First-principles data

With r2SCAN, we obtain for AlMo2W in Ama2, No. 40 (uniaxially strained by +1.2% along [001]) a mean atomic volume of 15.3 Å^3/atom. With PBE, we obtain for ZrHf3N4 in Cmmm, No. 65 a mean atomic volume of 11.7 Å^3/atom. With r²SCAN+rVV10, we obtain for Ni3Co3FeMn in P-4m2, No. 115 (-3% biaxial strain parallel to (001)) a DOS within ~0.2 eV of EF of 0.554 states/eV per atom, a spin polarisation in the vicinity of the Fermi level of -43.38 % and a highest spin moment of any atom of 3.549 μB. With MACE-MPA-0 (machine-learned potential), we obtain for SnSiO4 in F-43m, No. 216 (remark: without LO-TO splitting) a highest phonon wavenumber at q = 0 (without LO–TO splitting) of 1032 cm-1. With r2SCAN, we obtain for SnZrSrBaO6 in P42/mmc, No. 131 a ΔE relative to the F-43m configuration of -2.118 meV/atom. With PBEsol, we obtain for CuCl in Fm-3m, No. 225 a mean atomic volume of 15.7 Å^3/atom. As measured, CuCl (P63mc) has a volume of 21.25 Å³/atom (diffraction). Calculations on PbCsF3 in Amm2, No. 38 with PBE yield a total energy with respect to the Pm-3m structure of -3.62 meV/atom. With WC, we obtain for Pt7Si4 in Imm2 (remark: doubtful: it includes the strain energy of another functional's geometry) a formation energy per atom of -0.56 eV atom⁻¹. Calculations on Ge3SiO8 in P2/m with PBE0@PBE yield a calculated Eg^dir of 5.002 eV. Calculations on Pb3S2Se in I4/mmm, No. 139 with PBE yield a calculated electronic band gap of 0.39 eV. With PBE, we obtain for InSb in Immm, No. 71 a B0 of 47 GPa. Experiment gives InSb (zincblende, F-43m) a bulk modulus of 47.4 GPa. With PW91, we obtain for CoSbS in P213, No. 198 (-2.4% biaxial strain parallel to (001)) an electron band mass of 4.16 m₀. Calculations on 1T-SnSe2 (uniaxially strained by -1.5% along [1-100]) with LDA yield a mean atomic volume of 24.4 Å^3/atom. As measured, unstrained SnSe2 (P-3m1) has a volume of 25.64 Å³/atom (diffraction). With PBEsol, we obtain for AlGaInP3 in P3m1, No. 156 an elastic stiffness constant C13 of 41.90 GPa, an elastic stiffness constant C33 of 153.1 GPa, an elastic stiffness constant C44 of 36.22 GPa, a Poisson's ratio from the Hill-averaged bulk and shear moduli of 0.274, a Vickers hardness (empirical model) of 6.276 GPa and an aggregate compressional wave velocity VP of 5.889 km s⁻¹. Calculations on Cu2ScGaO4 in P-3m1 with RPBE yield a B0 of 125 GPa. Calculations on Ge4STe3 in Pm, No. 6 (+2.25% biaxial strain parallel to (001)) with GW (G0W0@PBE) yield a calculated Eg^dir of 0.555 eV. Calculations on GaIn6P5As2 in I4mm, No. 107 (+1.6% biaxial strain parallel to (001)) with r2SCAN yield a mean atomic volume of 21.3 Å^3/atom. Calculations on B6O in R-3m (-4.5% uniaxial strain along [0001]) with PBEsol yield a mean atomic volume of 7.0 Å^3/atom. When unstrained B6O (R-3m) is measured, the volume is 7.37 Å³/atom (diffraction). With PBE, we obtain for W2CdMgO8 in P2, No. 3 (uniaxially strained by +3.6% along [001]) a calculated electronic band gap of 3.01 eV. Calculations on SnZnPd2La2 in Pc, No. 7 (+2.4% biaxial strain parallel to (100)) with PBEsol yield a longest La–X distance (X = first-shell neighbor) of 3.927 Å and a lattice strain perpendicular to the (100) planes of -4.468 %. Calculations on MgTl2CrF7 in Ima2 with r2SCAN yield a magnetic moment of 0.27 μB/atom. With PBEsol, we obtain for BaSb2 in Pa-3, No. 205 (remark: without LO-TO splitting) a highest phonon wavenumber at q = 0 (without LO–TO splitting) of 199 cm-1. With PBE, we obtain for TaScSb2Cl2 in P2/m, No. 10 (at a pressure of 4 GPa) a DOS within ~0.2 eV of EF of 0.491 states/eV per atom. Calculations on HgCdSe2 in P-4m2, No. 115 with r2SCAN yield a mean atomic volume of 29.3 Å^3/atom.